DFT results

monoclinic ordered Al₁.₅Ga₂.₅C₃ (space group Pm) by DFT (PBEsol) => theoretical energy gap 0.6 eV
monoclinic Lu₄AlSiNO₈ (space group P2₁/c) by DFT-LDA => theoretical energy gap 3.5 eV
LaSbS (space group Pmmn), on the lattice of LaAsS by HSE06 hybrid DFT => theoretical energy gap 0.0 eV
TiO2-II (space group Pbcn) by HSE06 hybrid DFT => theoretical energy gap 4.1 eV; vs experiment: TiO2 (Pbcn): band gap 3.18 eV (powder, nanostructure, valence-loss EELS and UV-VIS diffuse reflectance)
tetragonal BaCo₂Sn₂ (space group I4/mmm) by DFT (PBEsol) => theoretical energy gap 0.0 eV
tetragonal Ti₂MoPt (space group P4/mmm) by HSE06 hybrid DFT => theoretical energy gap 0.0 eV
cubic Ba₂SrIrO₆ (space group Fm-3m) by vdW-DF-cx => theoretical energy gap 0.0 eV
hexagonal MgZrTe₂ (space group P6₃/mmc) by r2SCANh => theoretical energy gap 0.7 eV
rhombohedral La₂Te₂S (space group R-3m), ε_biax = +3% in the (0001) plane by r2SCAN+D4 => theoretical energy gap 1.5 eV
orthorhombic ordered AlAs₀.₈Sb₀.₂ (space group Imm2) by r2SCAN meta-GGA => theoretical energy gap 1.2 eV
Nb2Co2SiGe (space group P-4m2), +1.2% uniaxial strain along [001] by DD-r2SCANH => theoretical energy gap 1.4 eV
trigonal Ba₂AlGaSn₂H₂ (space group P3m1), +0.75% uniaxial deformation along [0001] by DFT (PBEsol) => theoretical energy gap 0.5 eV